Calculated properties

compound & symmetry & case & functional & remark & result & observed \\
\hline
Pb$_3$Ge$_2$Te$_5$ & R-3m & - & PET-OMat-S (machine-learned potential) & - & Voigt–Reuss–Hill shear modulus 23.99 GPa; VRH-averaged elastic modulus E 60.86 GPa; stiffness matrix element C11 73.81 GPa; stiffness matrix element C12 21.99 GPa; stiffness matrix element C13 34.59 GPa; stiffness matrix element C33 64.04 GPa & - \\
iron niobium selenide FeNbSe$_4$ & Cm & - & PBE+D3(BJ) & - & length of lattice vector a 12.65 Å; lattice parameter b 3.376 Å; cell length c 5.571 Å; density 6.555 g/cm3; mean nearest-neighbour distance 2.439 Å; angle β between the conventional lattice vectors a and c 98.44 deg & - \\
SmLaSb$_2$Te$_2$ & P4mm & +1.5% biaxial strain in the (100) plane & PET-OMat-S (machine-learned potential) & - & volume 31.0 Å^3/atom & - \\
SrS & Fm-3m & on the lattice of CaS & GW (G₀W₀@PBE) & - & calculated band gap 3.33 eV & unstrained SrS (face-centred cubic, Fm-3m): band gap 4.3 eV \\
Cu (copper) & - & - & DFT (LDA) & doubtful & incompressibility 199 GPa & bulk modulus 140 GPa (fcc) \\
Hg$_4$Zn$_2$Se$_3$Te$_3$ & Pm & +1% biaxial strain in the (100) plane & DFT-PBEsol & - & longest Zn–neighbour distance in the first coordination sphere 2.673 Å; strain perpendicular to the (100) plane -1.079 % & - \\
magnesium lead fluoride Mg$_3$PbF$_8$ & Pm-3m & - & DFT-PBE & - & formation enthalpy -3.02 eV/atom & - \\
intermetallic SrCd$_4$La & F-43m & - & DFT-r2SCAN & - & calculated band gap 0.00 eV & - \\
ScAlN$_2$O$_8$ & C2 & - & DFT-PBE & doubtful & CBM effective mass 4.29 m0 & - \\
defect chalcopyrite cadmium aluminum sulfide & I-4 & -1.2% biaxial strain in the (110) plane & DFT-PBEsol & - & CBM effective mass 0.28 m0 & - \\
magnesium cadmium tin oxide MgCd$_2$SnO$_4$ & Amm2 & -1% uniaxial strain along [010] & r2SCAN+D3(BJ) & - & CBM effective mass 0.37 m0 & - \\
SnGeSeTe & Pmm2 & +0.75% biaxial strain in the (001) plane & DFT-PBEsol & - & longest Te–neighbour distance in the first coordination sphere 3.102 Å; strain perpendicular to the (001) plane -0.557 % & - \\
cadmium carbide Cd$_2$C & Fm-3m & - & DFT-r2SCAN & without LO-TO splitting & top zone-centre optical mode 170 cm^-1 & - \\
intermetallic Th$_2$Zn$_{17}$ & R-3m & - & DFT-PBEsol & - & volume 15.6 Å^3/atom & volume 16.35 Å³/atom (diffraction) \\
Y2Al3BN6 & P3m1 & - & DFT-PBE & - & density 3.980 g/cm3; mean nearest-neighbour distance 1.892 Å; length of lattice vector a 3.264 Å; cell length c 15.99 Å; mean distance d$_{avg}$ of the 4 nearest atoms from the Y site 2.175 Å & - \\
Ga5As4Sb & R3m & - & DFT-PBEsol & - & volume 24.4 Å^3/atom & - \\
MnCoC$_2$O$_6$ & R-3 & - & DFT-PBEsol & without LO-TO splitting & top zone-centre optical mode 1370 cm^-1 & - \\
lanthanum lutetium aluminum oxide LaLuAl$_2$O$_6$ & I-42m & +2% uniaxial strain along [110] & DFT-PBE & - & length of lattice vector a 5.348 Å; cell length c 7.535 Å; density 7.152 g/cm3; mean nearest-neighbour distance 2.007 Å; d$_{min}$(La–first shell) 2.486 Å; longest La–neighbour distance in the first coordination sphere 2.936 Å & - \\
manganese bismuth telluride MnBi$_2$Te$_4$ & - & two-dimensional (2D) nanosheet, +3% biaxial strain in its plane & RPBE & - & net spin moment 0.71 Bohr magnetons per atom & - \\
gallium aluminum oxide Ga$_3$AlO$_6$ & Cm & -0.5% biaxial strain in the (100) plane & DFT-PBE & - & elastic strain energy 0.441 meV per atom; average in-plane stress (tensile positive) -1.220 GPa & - \\
Ge$_5$Si & P-3m1 & - & GFN1-xTB (tight binding) & - & stiffness matrix element C44 33.00 GPa; Voigt-Reuss-Hill Poisson ratio ν$_{VRH}$ 0.281; empirically estimated Vickers hardness 5.451 GPa; polycrystalline longitudinal elastic wave velocity v$_l$ 5.119 km/s; polycrystalline shear wave velocity 2.825 km/s; elastic Debye temperature θ$_D$ 325.2 K & - \\
MnZnAsBr & P3m1 & at 4 GPa & SevenNet-l3i5 (machine-learned potential) & - & volume 20.1 Å^3/atom & - \\
intermetallic RuCuAl$_2$ & P4/mmm & -3% biaxial strain in the (100) plane, other dimensions held & DFT-PBEsol & without LO-TO splitting & top zone-centre optical mode 465 cm^-1 & - \\
Hf$_2$SiNb$_2$N$_5$ & Immm & - & DFT-PBE & - & calculated band gap 0.00 eV & - \\
titanium tin oxide TiSnO$_4$ & Pnc2 & - & r2SCAN0 & - & calculated minimum direct energy gap 5.730 eV & - \\
hafnium niobium carbide Hf$_3$Nb$_3$C$_5$ & Cm & -1% biaxial strain in the (100) plane & MACE-MPA-0 (machine-learned potential) & - & volume 12.7 Å^3/atom & - \\
intermetallic PbNiSn & I4$_1$/acd & - & DFT-PBE & - & volume 21.7 Å^3/atom & - \\
intermetallic RuAl$_2$ & I4/mmm & - & PET-OMat-S (machine-learned potential) & - & Voigt–Reuss–Hill shear modulus 107.6 GPa; VRH-averaged elastic modulus E 265.8 GPa; stiffness matrix element C11 277.4 GPa; stiffness matrix element C12 117.2 GPa; stiffness matrix element C13 116.9 GPa; stiffness matrix element C33 250.3 GPa & - \\
SiGe & Pmma & - & DFT-r2SCAN & - & Voigt–Reuss–Hill shear modulus 62.80 GPa; VRH-averaged elastic modulus E 151.0 GPa; energy difference ΔE with respect to the Cm phase 0.91 meV per atom & - \\
WSSe & - & two-dimensional (2D) nanosheet & vdW-DF-C09 & - & directional harmonic mean hole mass ⟨1/m$_h$*⟩⁻¹ 0.465 m0 & - \\
r-boron nitride & - & - & DFT (LDA) & - & calculated minimum direct energy gap 4.597 eV & BN (hexagonal (layered), P63/mmc): smallest direct gap 6.42 eV (film, 300 K, photocurrent excitation spectroscopy) \\
MnSb$_2$VO$_6$ & C2/c & - & PBE+U & - & net spin moment 0.60 Bohr magnetons per atom & - \\